HfCl (R-3m): calculated and measured properties

Lattice constant c. Calculations give 26.41 Å with PBE+D3(BJ). Experiment gives 26.65 Å (3-layer polytype, X-ray powder diffraction) and 26.582 Å (Guinier X-ray powder diffraction).

Lattice constant a. Calculations give 3.352 Å with PBE+D3(BJ). In the lab it is 3.37 Å (Guinier X-ray powder diffraction) and 3.377 Å (ZrCl type).